Calculated properties

Crystal & Symmetry & System & measured & Method & Remark & Result \\
\hline
PdCo$_{2}$Pt$_{5}$Ni$_{2}$ & P2/m, no. 10 & - & - & SevenNet-0 (machine-learned potential) & - & shear modulus (VRH average) 67.25 GPa; E$_{Hill}$ 182.6 GPa; ν (Hill average) 0.358; longitudinal wave velocity of the polycrystalline aggregate 4.393 km s⁻¹; polycrystalline transverse sound velocity 2.067 km s⁻¹; Debye temperature from elastic constants 288.1 K \\
InCuTiCl$_{6}$ & P312, no. 149 & biaxially strained by -0.75% in the (0001) plane & - & DFT (r2SCAN) & - & volume 26.2 Å3/atom \\
FeIn$_{12}$ & Im-3, no. 204 & - & - & DFT (PBEsol) & - & formation energy per atom 0.08 eV/atom \\
Ir7Al3 & C2/m & +2% biaxial strain in the (010) plane & - & DFT (r2SCAN) & - & lattice parameter a 13.71 Å; unit cell dimension b 4.010 Å; unit cell dimension c 5.367 Å; crystallographic density D$_{x}$ 16.64 g cm⁻³; mean nearest-neighbour distance 2.526 Å; shortest Ir–neighbor distance in the first coordination shell 2.514 Å \\
CuInTe$_{2}$ (copper indium telluride) & I-42d, no. 122 & - & formation enthalpy -107.1 kJ/mol & DFT (r2SCAN) & - & formation energy per atom -0.37 eV/atom \\
LaCuZnGe$_{2}$ & I-4m2, no. 119 & - & - & DFT (r2SCAN) & - & formation energy per atom -0.56 eV/atom \\
CsMnOsO$_{6}$ & P-31m, no. 162 & - & - & MS-PBEl & - & net magnetization 0.19 Bohr magnetons per atom \\
C4H10Cl2N10Zn & C2/c & at 12 GPa & C4H10Cl2N10Zn (C2/c) at ambient pressure: volume 11.06 Å³/atom (120 K, diffraction) & r2SCAN+rVV10 & - & volume 8.0 Å3/atom \\
Ca$_{5}$Ga$_{2}$As$_{4}$ & Cmce, no. 64 & - & - & hybrid DFT (HSE06) & doubtful: it includes the strain energy of another functional's geometry & formation energy per atom -0.92 eV/atom \\
HfZrO$_{2}$Se$_{2}$ & Pmm2, no. 25 & - & - & AM05 & - & CBM effective mass 0.23 m0 \\
Os$_{2}$PO$_{5}$ & I4$_{1}$/amd, no. 141 & -3% [001] uniaxial strain & - & DFT (r2SCAN) & - & mean ε$_{trans}$ 0.811 % \\
HfCuGeSi & P4/nmm, no. 129 & - & - & DFT (PBEsol) & - & electronic DOS in a window of about ±0.2 eV centered on the Fermi energy 0.403 states/eV per atom \\